DFT results

Experiment gives Sm2Si2O7 (P41) a volume of 12.43 Å³/atom (diffraction).
Task: estimate the r²SCAN result for Sm2Si2O7 in P-1.
Answer: mean atomic volume 13.5 Å3/atom